Computed values

1. WFeSrBaO6 [C2]: r2SCAN+U largest local moment 3.45 μ_B, magnetization 0.00 T, energy advantage of parallel spin alignment over the best alternative arrangement -9 meV per magnetic atom
2. ordered Ge0.5Si0.5 [R-3m]: HSE06 mean atomic volume 21.4 Å³ per atom
3. Ta2Se [C2/m]: phonons alone in r2SCAN, at 300 K electron mean free path λ at 300 K (r2SCAN) 2.9 nm
4. (21-30)-oriented magnesium telluride surface [P63/mmc]: r2SCAN+rVV10 surface energy per unit area 0.56 J/m^2
5. Sn2Ag2Te3 [R-3m]: r2SCAN, of the electrons alone, at long wavelengths birefringence magnitude 0.605, real part of the refractive index 5.295
6. ilmenite-type MnMgO3: r2SCAN+U mean atomic volume 9.7 Å³ per atom
7. BiBe2Au4 [Cmcm], start: r²SCAN: G0W0 from r2SCAN G0W0 electron lifetime at 2 eV 12.0 fs, inelastic mean free path (IMFP) of 2 eV electrons from G₀W₀ 9.5 nm, inelastic lifetime τ of 2 eV holes in the G0W0 approximation 11.2 fs, hole λ_inel (2 eV, G₀W₀) 8.1 nm, inelastic mean free path (IMFP) of 5 eV electrons from G₀W₀ 1.9 nm
8. MoO5S [P-1]: r2SCAN+U shear modulus of elasticity 48 GPa, E-modulus 116 GPa
9. Sc2Hf5O13 [R3]: r2SCAN net magnetic moment μ 0.00 μB per atom
10. Fe4Ba4O11 [I4/mmm]: r2SCAN mean atomic volume 13.2 Å³ per atom
11. Al3TlTe5 [P213]: r2SCAN formation energy from the elements -0.50 eV/atom
12. magnesium thioindate [Fd-3m]: r2SCAN formation energy from the elements -1.05 eV/atom
13. LiSiC2 [I-4m2], gap: G0W0: G0W0 from r2SCAN calculated minimum direct G0W0 band gap without excitonic effects 3.31 eV
14. Si2O3CN2 [R32]: BSE on r2SCAN linear dichroism at the N 1s absorption edge 6.47 Mb, E_CBM − E_peak for the first N K-edge XANES peak (BSE) 4.3 eV
15. ordered Mg0.75Zn0.25O [Cm]: HSE06 calculated band gap 4.35 eV
16. Mn2CaO3 [P-3m1]: r2SCAN+U net magnetic moment μ 0.00 μB per atom
17. CoGa2O4 [Fd-3m], temperature: 300: HSE06 (remark: without scattering by spins) lattice thermal conductivity along the most conductive direction at 300 K from the Boltzmann transport equation with HSE06 24.45 W/m-K, isotropic average of κl at 300 K in the absence of isotopic disorder (HSE06 Boltzmann transport calculation) 24.59 W/m-K, phonon thermal conductivity along a at 300 K from the BTE with HSE06 force constants 24.45 W/m-K, lattice contribution to the thermal conductivity along b at 300 K (Boltzmann transport, HSE06 hybrid functional) 24.45 W/m-K, lattice part of the thermal conductivity parallel to c at 300 K (Boltzmann transport theory, HSE06 hybrid DFT) 24.45 W/m-K; vs observed: thermal conductivity 13.4 W/(m K) (spinel, single crystal, 298 K)
18. Ru5Zr3SiSb2 [P3m1]: r2SCAN shear modulus of elasticity 96 GPa, E-modulus 248 GPa
19. (010)-oriented Cr2SiO5 surface [P-1]: r2SCAN surface energy per unit area 1.50 J/m^2
20. Ni3SiO6 [R3]: r2SCAN+U E(lowest collinear) − E(noncollinear) 0.0 meV per magnetic atom, energy lowering due to spin noncollinearity with the structure frozen 0.0 meV per magnetic atom, noncoplanar stabilization energy relative to the most stable coplanar or collinear spin configuration 0.0 meV per magnetic atom, stabilisation energy of the lowest-energy order found (collinear or non-collinear) with respect to the candidate's own magnetic order 0.0 meV per magnetic atom, net magnetization per magnetic atom after relaxation of the spin directions 2.00 μ_B, net magnetization μ₀M with unconstrained spin directions 0.52 T
21. BiNb3O9 [Pc], (010) surface: r2SCAN surface energy per unit area 0.74 J/m^2
22. trifluorosulfonium tetrafluoroborate [Pnma]: HSE06+D3 mean atomic volume 13.6 Å³ per atom; vs observed: volume 13.77 Å³/atom (diffraction)
23. LaO(O2) [Cmcm]: r2SCAN+rVV10 K0 105 GPa
24. ZnAl5As6 [P31m]: r2SCAN shear modulus of elasticity 29 GPa, E-modulus 76 GPa
25. PtTl2I6 [P21/c]: r2SCAN+rVV10 effective hole mass mh* along the direction of smallest mass 1.21 m0, highest hole effective mass in any crystal direction 1.65 m0, valence-band DOS effective mass 3.37 m0, energy separation to the next band at the valence band maximum 0.29 eV, minimum VB1–VB2 splitting over states near the VBM 0.04 eV, magnitude of the exchange splitting of the valence band edge 0.00 eV
26. Zr2HfO3 [P-62m], temperature: 300: Boltzmann equation in the hybrid HSE06 (remark: k-mesh untested) directionally averaged HSE06 κL at 300 K 22.9 W/m-K, lattice thermal conductivity along the least conductive direction at 300 K (BTE, HSE06) 18.94 W/m-K, ratio of maximum to minimum directional lattice thermal conductivity at 300 K from the Boltzmann transport equation with HSE06 1.31
27. Li2BC9 [Amm2]: r2SCAN mean atomic volume 8.5 Å³ per atom
28. Zn2MgO3 [Cmc21]: r2SCAN shear modulus of elasticity 45 GPa, E-modulus 121 GPa
29. CePbTeO6 [Pna21]: PBEsol mean atomic volume 15.0 Å³ per atom
30. AlAcS3 [Pnma]: HSE06 calculated lowest direct bandgap 1.68 eV
31. Ti5O9 [P-1]: HSE06, on the structure from r2SCAN+U optical dielectric constant 6.94
32. ordered In2Te3.5Se1.5 [Pm], gap: HSE06, wavelength: 1310, thickness: 500: r2SCAN+rVV10 with independent particles and HSE06's gap, at 1310 nm real part of the refractive index at 1310 nm (provided the direct gap exceeds the photon energy) 3.49, optical birefringence at λ = 1310 nm (provided ħω is below the direct bandgap) 0.767